DFT results

At the DFT-PBE level, Au3PdSn4 (No. 10) (uniaxial strain ε = -2% along [100]) shows a lattice parameter along the a axis of 5.585 Å, a b lattice parameter of 4.341 Å, a lattice parameter c of 7.530 Å, a density of 10.66 g cm⁻³, a ⟨d_NN⟩ of 2.798 Å and a distance from gold to the closest atom in its first coordination shell of 2.792 Å.
At the LAK level, Sc2LuAlO6 (P-6m2) (at 1.5 GPa) shows a calculated lowest direct bandgap of 4.279 eV.
At the DFT-PBEsol level, Pb2SiSe4 (No. 14) (+0.75% equibiaxial strain in (001)) shows a volume of 28.1 Å³/atom. Experimentally, unstrained Pb2SiSe4 (P21/c) has a volume of 27.97 Å³/atom (diffraction).
According to DFT-PBEsol, MnFePtPd (No. 65) has an electronic DOS in a window of about ±0.2 eV centered on the Fermi energy of 0.979 states/eV per atom, a spin polarization P close to the Fermi level of -42.46 % and a maximum local spin moment of 3.495 μB.
At the DFT-PBE level, HfSnS4 (No. 74) (remark: doubtful: it includes the strain energy of another functional's geometry) shows a heat of formation of -0.88 eV atom⁻¹.
At the DFT-PBE level, TaNb2P3 (No. 187) (remark: doubtful) shows an electronic DOS in a window of about ±0.2 eV centered on the Fermi energy of 0.209 states/eV per atom.
At the PET-OMAD-S+D3(BJ) (machine-learned potential) level, Ba2ZrTiO6 (No. 225) (under 6 GPa) shows an enthalpy difference with respect to the Pmm2 structure of -20.89 meV/atom.
At the DFT (r2SCAN) level, ZrHfO4 (I-4m2) shows a calculated lowest direct bandgap of 4.741 eV.